HSE06@PBE gives cubic perovskite LaAlO3 (uniaxial strain ε = -3% along [001]) a computed direct gap Eg,dir of 5.034 eV. In experiments on unstrained LaAlO3 (R-3c), the band gap is 5.6 eV (single crystal, optical measurement). r2SCAN predicts that SnGeO4 in P21/c has a computed direct gap Eg,dir of 1.381 eV. HSE06@PBE predicts that a sheet of Sb4Se3Te3 (+1.5% uniaxial strain along a shortest lattice vector) has a computed direct gap Eg,dir of 1.212 eV. HSE06@PBE predicts that In3BP4 in P-43m (at 1.5 GPa) has a computed direct gap Eg,dir of 1.747 eV. r2SCAN predicts that BaSrHfTiO6 in P4/nmm has a computed direct gap Eg,dir of 2.244 eV. HSE06@PBE predicts that Li2TaNbO6 in R3 has a computed direct gap Eg,dir of 6.030 eV. r2SCAN+rVV10 predicts that quartz (SiO2) in P3_121 (-1.5% biaxial strain in (0001), no Poisson relaxation) has a computed direct gap Eg,dir of 6.496 eV. When unstrained SiO2 (P42/mnm) is measured, the optical gap is 8.75 eV (single crystal, 290 K, optical absorption threshold). LDA predicts that BN in Fmm2 (at 3 GPa) has a computed direct gap Eg,dir of 4.458 eV. When BN (hexagonal (layered), P63/mmc) is measured, the smallest direct gap is 6.42 eV (film, 300 K, photocurrent excitation spectroscopy). r2SCAN predicts that WMoO6 in P4/mmm (at 12 GPa) has a computed direct gap Eg,dir of 0.645 eV. PBE gives Ga2AlN3 in P6_3mc a computed direct gap Eg,dir of 2.325 eV. Experimentally, Ga2AlN3 (alloy, P63mc) has a band gap of 4.09 eV (film, photoluminescence peak). HSE06@PBE gives Ga8P7As in F-43m (+2.25% biaxial strain in (111), no Poisson relaxation) a computed direct gap Eg,dir of 1.716 eV. HSE06@PBE gives SnGe2N4 in R3m (+3.6% shear strain between [1-100] and [11-20]) a computed direct gap Eg,dir of 2.062 eV. HSE06@PBE predicts that BaSr2Sn3O9 in P4/mmm (+1.5% biaxial strain in the (001) plane) has a computed direct gap Eg,dir of 3.336 eV. mBJ predicts that NaLiAs2Se4 in Cm (uniaxial strain ε = +1% along [010]) has a computed direct gap Eg,dir of 0.730 eV. LDA predicts that Ge3Si3N8 in P-6 has a computed direct gap Eg,dir of 3.211 eV. HSEsol predicts that a 2D sheet of WSe2 has a computed direct gap Eg,dir of 2.052 eV.